Calculated properties

## diopside (CaMgSi2O6), gap: HSE06, wavelength: 589, thickness: 500
an independent-particle absorption spectrum (r²SCAN+rVV10, shifted to HSE06's gap) results
calculated height of the onset of absorption above the band gap: 0.12 eV
refractive index at 589 nm: 1.68
birefringence at 589 nm: 0.031
observed: refractive index 1.695 (powder, white light), size of the birefringence 0.029 (diopside, single crystal, natural gem mineral)

## Be3ReO2(OH)N2 [Pm, No. 6], gap: HSE06, wavelength: 589, thickness: 500
an independent-particle absorption spectrum (r²SCAN+rVV10, shifted to HSE06's gap) results
calculated height of the onset of absorption above the band gap: 1.08 eV
refractive index at 589 nm: 2.54
birefringence at 589 nm: 0.457

## Li2Ni23O24 [P2/m], gap: HSE06, wavelength: 589, thickness: 500
an independent-particle absorption spectrum (r²SCAN+U, shifted to HSE06's gap) results
calculated height of the onset of absorption above the band gap: 0.47 eV
refractive index at 589 nm: 2.22
birefringence at 589 nm: 0.013

## Bi12RuO20 [R3, No. 146], gap: HSE06, wavelength: 589, thickness: 500
an independent-particle absorption spectrum (r²SCAN, shifted to HSE06's gap) results
calculated height of the onset of absorption above the band gap: 0.01 eV
refractive index at 589 nm: 2.52
birefringence at 589 nm: 0.073

## wurtzite GaAs, gap: HSE06, wavelength: 589, thickness: 500
an independent-particle absorption spectrum (r²SCAN, shifted to HSE06's gap) results
calculated height of the onset of absorption above the band gap: 0.12 eV
refractive index at 589 nm: 3.59
birefringence at 589 nm: 0.097
observed: GaAs (F-43m): refractive index 3.3 (298 K)

## CdPdSn2O6 [Cmmm], gap: HSE06, wavelength: 589, thickness: 500
an independent-particle absorption spectrum (r²SCAN+rVV10, shifted to HSE06's gap) results
calculated height of the onset of absorption above the band gap: 1.87 eV
refractive index at 589 nm: 2.20
birefringence at 589 nm: 0.070

## Mg7RuMo16O56 [P1, No. 1], gap: HSE06, wavelength: 589, thickness: 500
an independent-particle absorption spectrum (r²SCAN, shifted to HSE06's gap) results
calculated height of the onset of absorption above the band gap: 0.13 eV
refractive index at 589 nm: 2.12
birefringence at 589 nm: 0.102

## β-YF3, gap: HSE06, wavelength: 589, thickness: 500
an independent-particle absorption spectrum (r²SCAN, shifted to HSE06's gap) results
calculated height of the onset of absorption above the band gap: 0.13 eV
refractive index at 589 nm: 1.57
birefringence at 589 nm: 0.036
observed: refractive index 1.46 (at 2500 nm)

## Rb2GdScO4 [P-31m, No. 162], gap: HSE06, wavelength: 589, thickness: 500
an independent-particle absorption spectrum (r²SCAN+rVV10, shifted to HSE06's gap) results
calculated height of the onset of absorption above the band gap: 0.36 eV
refractive index at 589 nm: 1.92
birefringence at 589 nm: 0.075

## chalcopyrite ZnGeP2 [I-42d], gap: own, wavelength: 589, thickness: 500
r2SCAN results
calculated height of the onset of absorption above the band gap: 0.54 eV
calculated Kane energy of the transition across the least direct gap: 0.00 eV
refractive index at 589 nm: 4.04
birefringence at 589 nm: 0.075
observed: refractive index 3.09 (chalcopyrite), size of the birefringence 0.04 (at 10600 nm)

## CuAlF6 [R-3, No. 148], gap: HSE06, wavelength: 589, thickness: 500
an independent-particle absorption spectrum (r²SCAN+rVV10, shifted to HSE06's gap) results
calculated height of the onset of absorption above the band gap: 0.06 eV
refractive index at 589 nm: 1.72
birefringence at 589 nm: 0.027

## Ca12Ti11H2O33 [P1], gap: HSE06, wavelength: 589, thickness: 500
an independent-particle absorption spectrum (r²SCAN+U, shifted to HSE06's gap) results
calculated height of the onset of absorption above the band gap: 0.65 eV
refractive index at 589 nm: 2.24
birefringence at 589 nm: 0.024